Computed values

intermetallic MoIr₃ (P6₃/mmc), +2.4% biaxial strain in the (11-20) plane by DFT (r2SCAN) => volume per atom 15 A^3/atom; vs experiment: unstrained MoIr3 (P63/mmc): volume 14.29 Å³/atom (diffraction)
rock salt tantalum carbide, -1.5% uniaxial strain along [111] by DFT (PBEsol) => electronic density of states near the Fermi level (within about 0.2 eV) 0.307 states/eV per atom, average v_F 9.580 10⁵ m/s, energy relative to the unstrained structure 3.314 meV atom⁻¹, uniaxial normal stress (compression negative) -6.576 GPa
intermetallic MoNi (P4/mmm), on the lattice of MoIr by r2SCAN+SOC (remark: doubtful) => magnetic moment 0.4 Bohr magnetons per atom
Pb₆S₂Se₅Zn (R3m) by DFT (LDA) => heat of formation -0.3 eV/atom
intermetallic SrPd₂Sn₂ (I4/mmm) by PET-OMAD-S (machine-learned potential) => volume per atom 23 A^3/atom
TiMn₂O₆ (titanium manganese oxide) (P3̄1m) by r2SCAN+rVV10 (remark: not the ground state) => volume per atom 9 A^3/atom
intermetallic Ti₄RuCu (P4/mmm), on the lattice of Ti4RuAg by DFT (r2SCAN) => electronic density of states near the Fermi level (within about 0.2 eV) 0.644 states/eV per atom, ħω_p (directional average) 3.553 eV, intraband plasma frequency ω_p (E ∥ ab) 4.061 eV, c-axis Drude plasma frequency 2.214 eV, directionally averaged resistivity–mean free path product 15.71 10⁻¹⁶ Ω m², basal-plane resistivity scaling figure of merit (ρ_0λ) 11.75 10⁻¹⁶ Ω m²
NbZrN (niobium zirconium nitride) (P4/nmm) by HSE12+SOC => electronic density of states near the Fermi level (within about 0.2 eV) 0.425 states/eV per atom
ordered PdSe₀.₅S₁.₅ (P3̄m1) by r2SCAN+rVV10 => electronic density of states near the Fermi level (within about 0.4 eV) 0.320 states/eV per atom
AgI₆InNaY (R3), +2% biaxial strain in the (0001) plane by DFT (r2SCAN) => volume per atom 41 A^3/atom
intermetallic ScCu₂Al₃ (P6/mmm) by DFT (r2SCAN) => volume per atom 16 A^3/atom
Ag2Cu (I4/mcm) by DFT (r2SCAN) => electronic density of states near the Fermi level (within about 0.2 eV) 0.291 states/eV per atom